CoRh(112̄0) (R3̄m), 6.6 Å film / AM05 / magnetic moment: 1.29 μB per atom
Pb₂SeTe (R3̄m) / GGA-PBE / calculated band gap: 0.48 eV; vs experiment: PbSe0.5Te0.5 (alloy, Fm-3m): band gap 0.3 eV (300 K, optical gap)